* Sr2AlO3H (I4mm), +1.5% biaxial strain in the (110) plane: SevenNet-0 (machine-learned potential) E_strained − E_unstrained 3.400 meV per atom, mean in-plane stress σ_∥ (positive = tensile) 2.640 GPa
* rhombohedral AlNiH6 (No. 148): r2SCAN meta-GGA frequency of the lowest Γ-point optical mode (negative values denote imaginary frequencies) 193.9 cm⁻¹
* tetragonal CuTaGeSi (No. 129): r2SCAN+SOC electronic density of states near the Fermi level (within about 0.2 eV) 0.213 states/eV per atom
* tetragonal Cu2Mg2La (No. 139): r2SCAN meta-GGA (remark: without LO-TO splitting) highest-frequency Γ mode without LO–TO splitting 304 cm⁻¹
* NaAlSnO4 (I-4): r2SCAN+rVV10 calculated energy gap 3.46 eV
* Ag3NO3S (R3c): r2SCAN+rVV10 V/N 13.7 A^3/atom; vs experiment: Ag3NO3S (P213): volume = 15.58 Å³/atom (diffraction)
* tetragonal Ag3Sc2 (No. 139), at 2.5 GPa: r2SCAN meta-GGA volumetric strain -2.498 %
* orthorhombic AlCuPtNi (No. 47): r2SCAN meta-GGA ρ_calc 11.38 g/cm^3, average nearest-neighbor distance 2.573 Å, lattice parameter along the a axis 3.517 Å, b 3.756 Å, c lattice constant 3.803 Å, mean distance d_avg of the 12 nearest atoms from the Ni site 2.612 Å
* tetragonal InCuSiSe4 (No. 82): GGA-PBEsol (remark: doubtful) average electronic part of the relative permittivity 9.034, n_avg (long-wavelength limit, mean over directions) 3.006
* monoclinic BiSn6Au3Sb2 (No. 12): PET-OMat-S (machine-learned potential) ΔE_f -0.09 eV/atom
* hexagonal Al2CuRh (No. 186): HSE06 hybrid DFT (remark: without LO-TO splitting) highest-frequency Γ mode without LO–TO splitting 366 cm⁻¹
* monoclinic AuCuBa4O4Cl2 (No. 12): HSE06 hybrid DFT Γ-point frequency of the computational cell's topmost phonon branch 618.1 cm⁻¹, E_mix (ref. Ba2AuO2Cl and Ba2CuO2Cl, both R-3m) 0.730 meV per atom